At the HSE06 hybrid DFT level, Ta6IrPd [No. 139] shows a density of states within about 0.2 eV of the Fermi level of 0.706 states/eV per atom.
At the HSE06 hybrid DFT level, Ba2As [I4/mmm] (+3% biaxial strain in the (100) plane) shows a calculated band gap of 0.00 eV.
At the r2SCAN meta-GGA level, Pb6S5 [No. 12] shows a shortest distance from S to its first shell of neighbours of 2.939 Å and a longest distance from S to its first shell of neighbours of 3.000 Å.
At the optB88-vdW level, Ta2WZrSe8 [No. 156] shows a volume of 23.3 Å³/atom.
At the PET-OMat-S (machine-learned potential) level, LaIr3Ni2 [No. 191] shows a lowest optical phonon at the zone centre (negative if imaginary) of 53.50 cm⁻¹.
According to r2SCAN meta-GGA, Cs2AsBr5 [No. 107] has a mean electron mass of 0.79 m_e.
According to PBEsol+DMFT, HfNiAl5 [P4/mmm] has a largest lasting moment of a d shell in the paramagnet of 0.006 μB, a largest instantaneous moment of a d shell of 0.936 μB and a mass enhancement of the quasiparticles of 1.024.
At the GGA-PBEsol level, Mg2Sc2Ag3Zn [No. 115] shows a volume of 18.1 Å³/atom.
At the HSE06 hybrid DFT level, HfNbSnC [No. 164] shows a calculated band gap of 0.00 eV.
According to r2SCAN meta-GGA, AgNaSn2Cl6 [No. 146] has a volume of 29.5 Å³/atom.
According to SevenNet-0 (machine-learned potential), NbAgCu4 [No. 216] has a volume of 13.8 Å³/atom.
At the r2SCAN meta-GGA level, Rb2Ca2PAs [P4mm] shows an energy of formation of -1.00 eV/atom.
At the GGA-PBEsol level, Cs2Na2CdP2 [No. 166] shows an elastic Debye temperature of 124.8 K.
At the r2SCAN meta-GGA level, B2 PdAl shows a volume of 14.2 Å³/atom.
According to PET-OMAD-S (machine-learned potential), Pd2CuSn4 [No. 166] (at a pressure of 3 GPa) (remark: without LO-TO splitting) has a top optical phonon of 240 cm-1.
At the optB88-vdW level, Mo5Pt3 [Cmmm] shows a volume of 15.5 Å³/atom.
According to GGA-PBEsol, orthorhombic tin(II) sulfide [No. 62] (+2% strain along [001], no Poisson relaxation) (remark: doubtful: it relaxed to a cell whose proportions differ from the given one's by over 8%) has an energy relative to the unstrained cell of 1.230 meV/atom and a uniaxial stress, positive in tension of 0.809 GPa.
At the DFT-LDA level, SrLaRu2Sn2 [P4mm] shows an energy of formation of -0.44 eV/atom.
At the HISS level, copper cadmium tin selenide [No. 121] (at the lattice parameters of Cu2ZnSnSe4) shows a calculated smallest direct gap of 1.177 eV. As measured, unstrained Cu2CdSnSe4 (stannite, I-42m) has a band gap of 0.94 eV (300 K, direct, average or recommended value).
At the rVV10 level, Bi3InSe3Te3 [No. 160] shows a volume of 32.1 Å³/atom.
At the r2SCAN meta-GGA level, Zr4Ta4SiGe3 [No. 38] shows a density of 9.976 g/cm³, a mean distance to the nearest neighbour of 2.766 Å, a lattice constant a of 5.465 Å, a lattice constant b of 5.465 Å, a lattice constant c of 14.88 Å and a mean distance from Ge to its 9 nearest neighbours of 2.797 Å.
At the PET-MAD-S 1.6+D3(BJ) (machine-learned potential) level, Mg5Zn2O7 [No. 139] (at a pressure of 2.5 GPa) shows a volume of 9.1 Å³/atom.
According to PET-OMat-S (machine-learned potential), RuIrCu [No. 129] has a bulk modulus of 230 GPa.
At the HSE06 hybrid DFT level, ordered W0.5Mo0.5 [No. 67] shows a density of states within about 0.2 eV of the Fermi level of 0.342 states/eV per atom and a mean Fermi velocity of 9.747 10⁵ m/s.
According to DFT-LDA, RuPdGe2 [No. 123] has a density of states within about 0.2 eV of the Fermi level of 0.495 states/eV per atom and a mean Fermi velocity of 5.063 10⁵ m/s.
At the DFT-LDA level, B2 nickel monoaluminide [No. 221] (-2% [110] uniaxial strain) shows a density of states within about 0.2 eV of the Fermi level of 0.394 states/eV per atom, a mean Fermi velocity of 7.278 10⁵ m/s, an energy relative to the unstrained cell of 3.957 meV/atom and a uniaxial stress, positive in tension of -5.202 GPa.
According to HSE06+D3(BJ), AsSCl [No. 156] (at the lattice parameters of SbSCl) has a calculated smallest direct gap of 2.102 eV.
At the r2SCAN meta-GGA level, InTiPt6 [P4/mmm] shows a phonon-limited resistivity at 300 K of 26.9 μΩ cm.
According to PBEsol on HSE06 bands+SOC, ZrAuAl [No. 216] ((001)-plane biaxial strain: +2%) has an electron mobility at 300 K (mean over directions) of 378.1 cm²/(V s), an electron mobility at 300 K (in the strained plane, on average) of 399.6 cm²/(V s), an electron mobility at 300 K (normal to the strained plane) of 335.2 cm²/(V s), a hole mobility at 300 K (mean over directions) of 977.1 cm²/(V s), a hole mobility at 300 K (in the strained plane, on average) of 889.3 cm²/(V s) and a hole mobility at 300 K (normal to the strained plane) of 1153 cm²/(V s).
According to GGA-PBEsol, K2TiRuC6 [Fm-3m] has a lowest optical phonon at the zone centre (negative if imaginary) of -152.0 cm⁻¹.
According to MACE-MPA-0 (machine-learned potential), palladium silicide [No. 225] has a volume of 15.7 Å³/atom. Experiment gives Pd2Si (P-62m) a volume of 13.94 Å³/atom (diffraction).
At the SOGGA11-X level, CuCd2InSe4 [No. 8] ((010)-plane biaxial strain: -1%) shows a calculated smallest direct gap of 2.450 eV. In experiments on unstrained CuCd2InSe4 (alloy, F-43m), the band gap is 1.05 eV.